Calculated properties

Within HSE06 hybrid DFT, ZnPbRb2F6 (space group Fm-3m) is found to have a calculated E_g^dir of 6.30 eV, a calculated band gap in the presence of spin-orbit coupling of 5.08 eV and a calculated minimum vertical band gap in the presence of SOC of 5.55 eV.
Within r2SCAN meta-GGA, NpY2Na3S6 (space group C2/m) is found to have an atomic volume of 23.2 Å3/atom.
Within r2SCAN meta-GGA, Al2CuIr2VTi2 (space group P-4m2) is found to have a magnetic moment of 0.26 Bohr magnetons per atom.
Within r2SCAN meta-GGA, ZnAuBa2Ge2 (space group P-6m2) is found to have a mean Bader charge on barium atoms of 1.30 e, a mean Bader charge on gold atoms of -0.93 e, a mean Bader charge on zinc atoms of -0.10 e and a mean Bader charge on germanium atoms of -0.79 e.
Mn3GdBa4O12 (space group R-3m) was studied in r²SCAN+U, where its principal component of the electric field gradient at the gadolinium site equals -0.41 ×10²¹ V/m², its (V_xx − V_yy)/V_zz at the Gd site equals 0.00, its unsigned quadrupole coupling constant (QCC) of Gd equals 12.6 MHz and its highest nuclear quadrupole resonance frequency of gadolinium equals 6.29 MHz.
Within r2SCAN meta-GGA, Al (space group P4132) is found to have an ε_2 at 3 eV excluding the intraband (Drude) term of 4.9 and an ε_2 at 5 eV excluding the intraband (Drude) term of 1.2.
Within r2SCAN meta-GGA, Sc3IrCu (space group Cmcm) is found to have a DOS at E_F with SOC of 0.65 per eV per atom and a SOC-corrected cohesive energy of 5.04 eV atom⁻¹.
Within r²SCAN+rVV10, C5H12AlN (space group P21/c) is found to have an energy separation ΔE to the next valence band of 0.26 eV.
Within r²SCAN+rVV10, C18H22N4O6 (space group P-1) is found to have a 2p-projected electron count per C site in the occupied bands of 2.7, an occupied C 2p band center relative to the valence band maximum of -4.80 eV, a 1s-projected electron count per H site in the occupied bands of 0.7, an occupied H 1s band center relative to the valence band maximum of -5.58 eV, a 2p-projected electron count per O site in the occupied bands of 4.7 and an occupied O 2p band center relative to the valence band maximum of -3.11 eV.
Ga2PtPdCa (space group P4/nmm) was studied in r2SCAN meta-GGA, where its unsigned quadrupole coupling constant (QCC) of Pd equals 80.6 MHz and its highest nuclear quadrupole resonance frequency of palladium equals 24.2 MHz.
Al6Fe (space group Cmcm) was studied in r2SCAN meta-GGA, where its volume-normalized absorption cross section of a small nanosphere in water (400–700 nm) equals 6.7 μm²/μm³ and its volume-normalized absorption cross section of a small nanosphere in water (700–1350 nm) equals 2.5 μm²/μm³.
BZT (Ta2ZnBa3O9) was studied in r2SCAN meta-GGA, where its B/G equals 2.07, its longitudinal sound velocity equals 5.62 km s⁻¹, its transverse wave speed c_T equals 3.05 km s⁻¹, its v_m equals 3.40 km s⁻¹, its Debye temperature (Θ_D) equals 423 K and its κ_min equals 1.1 W m⁻¹ K⁻¹. In the lab, it shows a Debye temperature of 339 K (polycrystal, calorimetric, T^3 fit of the heat capacity).
Within r2SCAN meta-GGA, KRaLaWO6 (space group F-43m) is found to have an E_form of -2.88 eV atom⁻¹.
CaPt2Bi2 (space group P21/m) was studied in HSE06 hybrid DFT, where its calculated band gap in the presence of spin-orbit coupling equals 0.00 eV.
Within r2SCAN meta-GGA, Rb3CaP2O8 (space group C2/m) is found to have a splitting between the highest spin-up and highest spin-down valence states of 0.22 eV.
Within r2SCAN meta-GGA, 193Ir Mössbauer spectroscopy of GaIrRhFe (space group F-43m) is found to have an Ir IS vs. Ir metal of -0.49 mm/s and a QS(Ir) of 0.00 mm/s.